First-principles data

G0W0 with spin-orbit coupling predicts that Cd2SiS4 [I-42m] has a calculated band gap Eg of 3.7 eV.

DFT (r2SCAN) predicts that tetragonal Fe5Al4 [I4/mmm, #139] has a calculated band gap Eg of 0.0 eV.

hybrid DFT (HSE06) predicts that Pd8RuSe15 [R3] has a calculated band gap Eg of 0.0 eV.

G0W0 with spin-orbit coupling gives monoclinic In2TeSe4 [C2/m, #12] a calculated band gap Eg of 1.5 eV.

DFT (r2SCAN) predicts that monoclinic GeSiTe3 [P21/c, #14] has a calculated band gap Eg of 1.3 eV.

r2SCAN+rVV10 gives tetragonal Li2CdSiTe4 [I-42m, #121] a calculated band gap Eg of 1.6 eV.

hybrid DFT (HSE06) predicts that tetragonal Zr3Te2 [I4/mmm, #139] has a calculated band gap Eg of 0.0 eV.

r2SCANh gives tetragonal MgHgZn2S4 [I-42m, #121] a calculated band gap Eg of 2.7 eV.

r2SCAN+rVV10 predicts that Zn2Ni(BC4N4)3(CN)4 [P3m1] has a calculated band gap Eg of 1.4 eV.

hybrid DFT (HSE06) gives tetragonal ZnZrN2 [I41/amd, #141] a calculated band gap Eg of 1.7 eV.

DFT (r2SCAN) gives CrPd5As [P4/mmm] a calculated band gap Eg of 0.0 eV.

DFT (r2SCAN) gives tetragonal Li2BaSnTe4 [I-42m, #121] a calculated band gap Eg of 0.9 eV.

DD-r2SCANH with spin-orbit coupling gives triclinic In3AsSe6 [P-1, #2] a calculated band gap Eg of 1.6 eV.

GW (G₀W₀@r2SCAN) gives monoclinic MgP2 [P21/c, #14] a calculated band gap Eg of 1.8 eV.

r2SCAN+rVV10 predicts that tetragonal Ag3Cd [I4/mmm, #139] has a calculated band gap Eg of 0.0 eV.

HSE06+D3 predicts that tetragonal AgCuHgGeTe4 [I-4, #82] has a calculated band gap Eg of 0.4 eV.

hybrid DFT (HSE06) gives tetragonal Ba2MgF6 [I4/mmm, #139] a calculated band gap Eg of 9.0 eV.

hybrid DFT (HSE06) predicts that tetragonal TcBe16Sn15As32 [P-4, #81] has a calculated band gap Eg of 1.0 eV.

r2SCAN+rVV10 gives Ca3ZnO [Pm-3m] a calculated band gap Eg of 0.0 eV.

hybrid DFT (HSE06) predicts that tetragonal In2MoO6 [P42/mnm, #136] has a calculated band gap Eg of 2.3 eV.

hybrid DFT (HSE06) gives orthorhombic silver metagermanate [P212121, #19] a calculated band gap Eg of 1.3 eV. As measured, Ag2GeO3 (phase not stated) has a band gap of 1.8 eV.

HSEsol predicts that monoclinic SrMg11Zn12Se24 [Pm, #6] has a calculated band gap Eg of 2.8 eV.

HSE06 with spin-orbit coupling predicts that monoclinic KSbO2 [C2/c, #15] has a calculated band gap Eg of 2.9 eV.

DFT (r2SCAN) gives LiBa3Ru2O9 [Cmcm] a calculated band gap Eg of 0.2 eV.

r2SCANh gives orthorhombic perovskite calcium manganese oxide a calculated band gap Eg of 2.4 eV. Measurements on CaMnO3 (Pnma) find an optical gap of 1.55 eV (at room temperature, from the onset of optical conductivity).

hybrid DFT (HSE06) gives Sn2O3 [P21/c] a calculated band gap Eg of 2.5 eV.

hybrid DFT (HSE06) gives tetragonal zirconium orthogermanate [I41/amd, #141] a calculated band gap Eg of 6.3 eV.

DD-RSH-CAM with spin-orbit coupling predicts that trigonal Na2AgSc3Se6 [P-31m, #162] has a calculated band gap Eg of 2.2 eV.

DFT (r2SCAN) gives rhombohedral Y2AlTe [R-3m, #166] a calculated band gap Eg of 0.0 eV.

DD-r2SCANH with spin-orbit coupling predicts that monoclinic Y2OS2 [P21/c, #14] has a calculated band gap Eg of 4.1 eV.

hybrid DFT (HSE06) predicts that orthorhombic Gd11YAl20O48 [F222, #22] has a calculated band gap Eg of 6.0 eV.

hybrid DFT (HSE06) predicts that LiAlS2 [I-42d] has a calculated band gap Eg of 4.6 eV.